tetragonal SnZrBa₂O₆ [I4/m] | PET-OMAD-S (machine-learned potential) | atomic volume: 14.3 Å³/atom
Nb3Rh [Fm-3m] | hybrid DFT (HSE06) | atomic volume: 16.5 Å³/atom [expt.: Nb3Rh (Pm-3n): volume = 16.73 Å³/atom (diffraction)]